DFT results

formula	space group	case	functional	remark	result	measured
Au2S	Pn-3m	-	r2SCAN	-	theoretical density 9.62 g/cc; ΔE vs. competing phases -28 meV per atom; cohesive energy E$_c$ 3.38 eV per atom	density = 11 g/cm³ (cubic, 298 K)
BaY$_2$ZnO$_5$	Pnma, orthorhombic	-	r²SCAN+rVV10	-	magnetic moment 0.00 μ_B/atom	-
ceria (CeO$_2$)	-	-	Slack's formula on r²SCAN's elastic constants	-	κ$_L$ (Slack, 300 K) 17.67 W/(m K)	thermal conductivity = 14.1 W/(m K) (polycrystal, 95% dense, 295 K)
NaLiAs$_2$S$_4$	P1, triclinic	-	PBEsol, with the gap widened to HSE06's	-	electronic part of the relative permittivity after widening the bandgap to that of HSE06 6.2; ε$_{static}$ (E$_g$ widened to the HSE06 value) 12.6	-
Sc$_3$Ru$_2$Au	P4/mmm, tetragonal	-	r2SCAN	-	magnetic moment 0.00 μ_B/atom	-
YWB$_4$	Pbam, orthorhombic	-	HSE06	-	κ$_L$ along a at room temperature (HSE06, BTE) 42.89 W/(m K); lattice contribution to the thermal conductivity along b at room temperature (Boltzmann transport, HSE06 hybrid functional) 38.66 W/(m K); c-axis lattice thermal conductivity at room temperature from the Boltzmann transport equation with HSE06 61.47 W/(m K); phonon mean free path at which the normalized cumulative κ$_L$ reaches 0.5 (BTE with HSE06, T = 300 K) 273.9 nm; average isotopically pure lattice thermal conductivity at room temperature (BTE, HSE06) 50.55 W/(m K); Γ$_{4ph}$/Γ$_{total}$ of heat-carrying modes (300 K, BTE, HSE06) 1.5 %	-
Cu$_3$Ga	P6$_3$/mmc, hexagonal	-	revTPSS	-	E$_f$ -0.15 eV per atom	-
UIr$_3$B$_2$	P6/mmm, hexagonal	-	r2SCAN	the magnetic order is undecided	largest atom-resolved magnetic moment 2.08 μB; magnetisation μ$_{0M}$ 0.00 T; Fermi-level spin polarization magnitude 0.00 %; FM stabilisation energy against the most favourable competing order -1 meV per magnetic atom	-
Zr$_6$PdZn	I4/mmm, tetragonal	-	linear response in r²SCAN	-	EPC constant λ 0.55	-
La$_2$PbSi$_2$	Cmmm, orthorhombic	-	the Boltzmann equation for a metal (r²SCAN, scaled by Ziman's formula, with PBEsol's spin-orbit correction)	-	r2SCAN Ziman electron-phonon resistivity at 77 K, SOC-corrected where applicable 10.32 μΩ·cm	-
ZnSc$_2$Se$_4$	Fd$\bar{3}$m, cubic	-	HSEsol	-	volume 23.2 Å^3/atom	-
ZnSiAsP	I2$_1$2$_1$2$_1$, orthorhombic	-	r2SCAN	-	volume 20.1 Å^3/atom	-
Li5InS4	P21/m	-	r²SCAN+rVV10	-	theoretical density 2.63 g/cc; ΔE vs. competing phases 40 meV per atom; cohesive energy E$_c$ 3.62 eV per atom	-
Sc4Sb3Se	Cmmm	(201) surface	r2SCAN	-	surface energy σ 0.51 J/m^2	-
Ce$_4$As$_3$	I$\bar{4}$3d, cubic	-	r2SCAN	the magnetic order is undecided	largest atom-resolved magnetic moment 1.26 μB; magnetisation μ$_{0M}$ 0.42 T; Fermi-level spin polarization magnitude 20 %	-
BaNb$_8$O$_{14}$	Pbam, orthorhombic	-	r2SCAN	-	r2SCAN phonon thermal conductivity in the a direction at room temperature from Boltzmann transport theory 5.38 W/(m K); lattice thermal conductivity along the b axis at room temperature (BTE, r2SCAN) 6.29 W/(m K); κ$_L$ along c at room temperature (r2SCAN-BTE) 7.88 W/(m K); MFP below which phonons contribute 50% of κ$_{lat}$ at room temperature (r²SCAN, BTE) 68.2 nm; κ$_L$ (avg., isotopically pure, 300 K, r2SCAN-BTE) 6.59 W/(m K); fractional four-phonon contribution to the inverse lifetime of heat-carrying phonons at room temperature from Boltzmann transport theory at the r2SCAN level 3.1 %	-
CdAsP	I212121	-	DD-r²SCANH with spin-orbit coupling	-	bandgap difference (lowest direct − fundamental, DD-r2SCANH) 0.59 eV	-
CuZn$_2$GaS$_4$	I$\bar{4}$2m, tetragonal	-	DD-r²SCANH with spin-orbit coupling	-	bandgap difference (lowest direct − fundamental, DD-r2SCANH) 0.00 eV	-
Lu$_2$UO$_6$	Immm, orthorhombic	-	strained cells' levels (r²SCAN, without spin-orbit coupling)	-	electron deformation potential 1.7 eV	-
GdCuS$_2$	P2$_1$/c, monoclinic	(101) face	r2SCAN	-	surface energy σ 0.71 J/m^2	-
Mn$_3$O$_4$	I4$_1$/amd, tetragonal	transition: Néel	HSE06 fit to orders	-	θ$_{CW}$ (HSE06, fit to magnetic configurations) -332 K	Curie-Weiss temperature = -564 K (hausmannite, approximate Curie-Weiss fit at high temperature)
Cu$_2$Co(AsO$_4$)$_2$	P$\bar{1}$, triclinic	-	r²SCAN+U	-	volume 11.9 Å^3/atom	-
Zr$_2$AlN	Cmcm, orthorhombic	-	r2SCAN	-	E$_f$ -1.21 eV per atom	-
chalcopyrite CdSiAs2	I-42d	-	an optimally tuned hybrid (PBE-based)	-	tuned fraction of short-range exact exchange 25.2 %; spread of the Wannier function used for tuning 3.62 Å²	-